orthorhombic SbO(AsO₄) (#19)
functional: G0W0@r2SCAN
theoretical G0W0 band gap: 5.04 eV

BaGeN2 (Cmce), against: water
functional: G0W0@r2SCAN
theoretical G0W0 band gap: 3.70 eV

Ga3Al2O6(AsO4) (R-3)
functional: G0W0@r2SCAN
theoretical G0W0 band gap: 5.18 eV

orthorhombic PtBr₂F₂ (#65)
functional: G0W0@r2SCAN
theoretical G0W0 band gap: 1.93 eV

monoclinic GaSbO₄ (#14)
functional: G0W0@r2SCAN
theoretical G0W0 band gap: 3.75 eV

hexagonal Rb₂Si₄O₉ (#176)
functional: G0W0@r2SCAN
theoretical G0W0 band gap: 8.35 eV

tetragonal AlN (#129)
functional: G0W0@r2SCAN
theoretical G0W0 band gap: 5.14 eV
expt.: AlN (wurtzite, P63mc): band gap 6.2 eV (300 K, direct)

orthorhombic GaO (#61)
functional: G0W0@r2SCAN
theoretical G0W0 band gap: 3.61 eV

rhombohedral As₂Te₂Se (#166)
functional: G0W0@r2SCAN
theoretical G0W0 band gap: 0.67 eV
expt.: As2Te2Se (amorphous): optical gap 0.89 eV (optical absorption edge)

monoclinic LiTlBa₂Mg₄W₂O₈(PO₄)₄ (#5)
functional: G0W0@r2SCAN
theoretical G0W0 band gap: 4.82 eV

monoclinic Sn₃O₄ (#14)
functional: G0W0@r2SCAN
theoretical G0W0 band gap: 3.06 eV
expt.: Sn3O4 (P21/c): band gap 2.61 eV (nanostructure, diffuse reflectance)

monoclinic Ag₂Ga₂SeS₃ (#5)
functional: G0W0@r2SCAN
theoretical G0W0 band gap: 2.14 eV

monoclinic AuInO₂F₂ (#10)
functional: G0W0@r2SCAN
theoretical G0W0 band gap: 3.33 eV

orthorhombic KLi₃Ba₂Y₂ZrO₉ (#20)
functional: G0W0@r2SCAN
theoretical G0W0 band gap: 5.98 eV

orthorhombic Rb₂CaSnO₄ (#58)
functional: G0W0@r2SCAN
theoretical G0W0 band gap: 4.69 eV

monoclinic CsGaSi₃P₄ (#11), atoms: as cut
functional: G0W0@r2SCAN
theoretical G0W0 band gap: 2.42 eV